First-principles data

When rhombohedral Se (space group R-3) is calculated with GLLB-SC, the calculated smallest direct gap is 2.810 eV. Experimentally, Se (P3221) has a smallest direct gap of 1.95 eV (at an unstated temperature).
When ZnNa₄As₂ (space group No. 166) (-0.8% (0001) biaxial strain) is calculated with r2SCAN0, the calculated smallest direct gap is 2.261 eV.
We ran RS-DDH on KAcSe₂ (space group No. 166) (-2% (0001) biaxial strain) and found that its calculated smallest direct gap is 3.986 eV.
We ran PBEsol0 on CuLaO₂ (space group No. 51) and found that its calculated smallest direct gap is 2.711 eV.
When Sr2P2O7 (space group C2/m) (+2.25% shear strain between [001] and [010]) is calculated with DSH, the calculated smallest direct gap is 9.555 eV.
We ran PBEsol on β-trisilicon tetranitride (space group No. 176) (+1.12% [0001]/[11̄00] shear strain) and found that its calculated smallest direct gap is 4.394 eV. In experiments on unstrained Si3N4 (Fd-3m), the band gap is 4.85 eV (powder, soft X-ray emission and absorption).
When Mg5CdO6 (space group Amm2) is calculated with HSE06, the calculated smallest direct gap is 3.965 eV.
When ScGe₂TaO₆ (space group No. 38) is calculated with HSE06, the calculated smallest direct gap is 4.296 eV.
When MnPSe (space group No. 31) is calculated with HSE06, the calculated smallest direct gap is 0.740 eV and the hole mass (harmonic mean over directions) is 0.583 m_e.
When In₃NaP₂S₂ (space group No. 115) is calculated with DD-r2SCANH, the calculated smallest direct gap is 2.180 eV.
When Zn₃CdS₃Se (space group No. 160) (+4.5% [0001]/[112̄0] shear strain) is calculated with SCAN+rVV10, the calculated smallest direct gap is 1.619 eV.
When Sn₃Ba₂O₈ (space group No. 12) (+0.75% (001) biaxial strain) is calculated with r2SCAN, the calculated smallest direct gap is 3.338 eV.
When ZnRb₄P₂ (space group No. 166) is calculated with r2SCAN, the calculated smallest direct gap is 1.255 eV.
We ran MS-PBEl on HgPbSe₂ (space group No. 160) and found that its calculated smallest direct gap is 0.711 eV.
We ran PBEsol on Al2AsBi (space group I-42d) (on the lattice of Ga2AsBi) and found that its calculated smallest direct gap is 0.673 eV.
We ran rVV10 on ScInGe₂O₇ (space group No. 5) (same cell size and shape as YScGe₂O₇) and found that its calculated smallest direct gap is 2.642 eV.
When Ca₆S₅Se (space group No. 12) is calculated with HSE06, the calculated smallest direct gap is 3.953 eV.
We ran HSE06 on Zn₄HgSeTe₄ (space group No. 8) (+1.5% (001) biaxial strain) and found that its calculated smallest direct gap is 1.333 eV, its energy relative to the unstrained cell is 2.661 meV/atom and its mean in-plane stress, positive in tension is 0.970 GPa.
We ran BEEF-vdW on AlIn₄P₄As (space group No. 44) (same cell size and shape as In₄AlP₄Sb) and found that its calculated smallest direct gap is 0.531 eV.
When mercuric tungstate (HgWO₄) (space group No. 88) is calculated with r2SCAN+rVV10, the calculated smallest direct gap is 2.553 eV.
We ran HSE06+D3(BJ) on GaB₃N₂As₂ (space group No. 44) and found that its calculated smallest direct gap is 1.964 eV.
When rubidium bisulfide (RbHS) (space group No. 63) (under biaxial strain of +2% in the (001) plane, other dimensions fixed) is calculated with RS-DDH, the calculated smallest direct gap is 5.669 eV.
We ran HSE06 on ZnBeTe₂ (space group No. 31) (uniaxial strain ε = -1.2% along [001]) and found that its calculated smallest direct gap is 2.622 eV.
When Cd₃SSeTe (space group No. 156) is calculated with B1WC, the calculated smallest direct gap is 0.861 eV.